First-principles data

* PbIn2CaI3Br3 (P1, No. 1): r2SCAN theoretical density 4.465 g/cm^3, average nearest-neighbor distance 3.045 angstrom, a-axis length 7.891 angstrom, b-axis length 8.278 angstrom, unit-cell parameter c 8.348 angstrom, avg. distance from Br to its 4 NNs 3.192 angstrom
* La2BaSe3 (P-3m1, No. 164): LDA D(E) averaged from about 0.2 eV below to about 0.2 eV above E_F 0.454 states/eV per atom
* Hf3Ca2O8 (C2/m, No. 12): r2SCAN+D3(BJ)-ATM (remark: doubtful: it includes the strain energy of another functional's geometry) formation energy -3.66 eV atom⁻¹
* LiZrIrSi (F-43m): vdW-DF-cx calculated minimum vertical band gap 2.047 eV
* In3ZnSbTe4 (P1, No. 1): r2SCAN average electron effective mass 0.11 m0
* Al2PbMn (I4/mmm, No. 139), on the lattice of MnGaAl2: PBEsol+DMFT maximum dynamically screened moment of a d shell in the paramagnetic state 1.636 Bohr magnetons, largest equal-time local magnetic moment of any d shell 2.364 Bohr magnetons, quasiparticle mass enhancement 3.080
* Be4MgSSe4 (I-4m2, No. 119): DD-r2SCANH calculated minimum vertical band gap 4.201 eV
* germanium disulphide (I-42d, No. 122), -2.4% uniaxial strain along [110]: MACE-MPA-0 (machine-learned potential) lowest optical-branch frequency at the BZ center (negative for an imaginary mode) 81.42 cm^-1
* ordered Cd0.2Zn0.8O (R3m, No. 160): PBEsol (remark: without LO-TO splitting) highest Γ-point phonon frequency 567 cm^-1
* Cs3CuF6 (P-1): HSE06 magnetic moment 0.20 μB per atom
* AlSc2N3 (C2/m, No. 12), +1.5% shear strain between [010] and [100]: DD-r2SCANH calculated minimum vertical band gap 2.553 eV
* PtSn2S3Se3 (P3m1, No. 156), +2.4% uniaxial strain along [0001]: LDA (remark: doubtful: it relaxed to a cell whose proportions differ from the given one's by over 8%) E_strain 1.166 meV/atom, uniaxial stress σ (positive in tension) 0.703 GPa
* Pt3Nb (P4/mmm, No. 123): PBEsol theoretical density 18.25 g/cm^3, average nearest-neighbor distance 2.770 angstrom, a-axis length 2.774 angstrom, unit-cell parameter c 8.020 angstrom, mean distance d_avg of the 12 nearest atoms from the Nb site 2.771 angstrom
* ordered Sn0.125Ge0.125Si0.75 (P-42m, No. 111), +2.4% biaxial strain in the (001) plane: LDA calculated energy gap 0.15 eV
* Al3PSb2 (P3m1, No. 156), +1.6% uniaxial strain along [0001]: PET-OMAD-S (machine-learned potential) lattice thermal conductivity (κ_xx + κ_yy + κ_zz)/3 at 300 K 18.49 W/m-K, κ_lat ⊥ c at 300 K 20.46 W/m-K, lattice thermal conductivity parallel to c (300 K) 14.55 W/m-K, isotopically pure lattice thermal conductivity κ_pure at 300 K, averaged over x, y and z 18.72 W/m-K
* MgCd2STe2 (Cm, No. 8): PBEsol (remark: doubtful) one-third of the trace of the high-frequency dielectric tensor 6.984, lattice thermal conductivity (κ_xx + κ_yy + κ_zz)/3 at 300 K 4.333 W/m-K, isotopically pure lattice thermal conductivity κ_pure at 300 K, averaged over x, y and z 4.419 W/m-K, long-wavelength index of refraction (isotropic average) 2.643
* Sc2PBi (P6_3/mmc, No. 194), +0.5% biaxial strain in the (11-20) plane: PBEsol D(E) averaged from about 0.2 eV below to about 0.2 eV above E_F 0.662 states/eV per atom, E_strain 0.113 meV/atom, average of the two in-plane principal stresses (tension taken as positive) 0.216 GPa
* ZrTi2S4Se2 (P3m1, No. 156), +0.5% biaxial strain in the (0001) plane: r2SCAN+D3(BJ) a-axis length 3.561 angstrom, unit-cell parameter c 17.51 angstrom, theoretical density 4.087 g/cm^3, average nearest-neighbor distance 2.500 angstrom, min. S–1NN distance 2.427 angstrom, maximum first-shell bond length around sulfur 2.525 angstrom
* In3Tl2Cl2Br3 (Cm, No. 8): r2SCAN calculated energy gap 1.82 eV
* Li2Mg2SbBi (P4mm, No. 99): PBEsol+D3 mean atomic volume 23.7 Å^3/atom
* BeCdSe2 (Cm), -0.75% biaxial strain in the (010) plane: r2SCAN a-axis length 12.97 angstrom, b-axis length 3.938 angstrom, unit-cell parameter c 7.006 angstrom, theoretical density 5.245 g/cm^3, average nearest-neighbor distance 2.333 angstrom, min. Cd–1NN distance 2.616 angstrom
* AlBN2 (P-4m2), at 6 GPa: PBEsol mean atomic volume 7.9 Å^3/atom
* Zn2Cd2Be3Te7 (R3m, No. 160): r2SCAN+D4 calculated energy gap 1.79 eV
* In3AuBa2 (Cm, No. 8): vdW-DF-C09 D(E) averaged from about 0.2 eV below to about 0.2 eV above E_F 0.669 states/eV per atom
* Pt2HfSe3Te3 (P3m1, No. 156): rVV10 formation energy -0.47 eV atom⁻¹
* Al2B5N6P (R3m, No. 160): PET-MAD-S 1.6 (machine-learned potential) formation energy -0.89 eV atom⁻¹
* AlNaS2 (I-42d, No. 122): DD-PBE0 calculated minimum vertical band gap 5.576 eV
* CuGePSe (R3m, No. 160), on the lattice of CuGePS: LDA D(E) averaged from about 0.2 eV below to about 0.2 eV above E_F 0.160 states/eV per atom, average Fermi velocity 4.414 10⁵ m/s
* Al3Mn2Hf2 (P6/mmm, No. 191): PBEsol (remark: not the ground state) longitudinal wave speed c_L in a polycrystal 4.954 km s⁻¹, polycrystalline transverse sound velocity 2.933 km s⁻¹, Debye temperature (elastic) 385.9 K
* galena (lead monosulfide): SCAN+rVV10 mean atomic volume 26.1 Å^3/atom [experiment: volume = 25.98 Å³/atom (200 K, diffraction)]
* Au3Ag (I4/mmm): PET-OMAD-S (machine-learned potential) mean atomic volume 16.9 Å^3/atom
* Ti2Ru3RhAl2 (I-4m2): r2SCAN a-axis length 4.270 angstrom, unit-cell parameter c 12.13 angstrom, theoretical density 8.348 g/cm^3, average nearest-neighbor distance 2.610 angstrom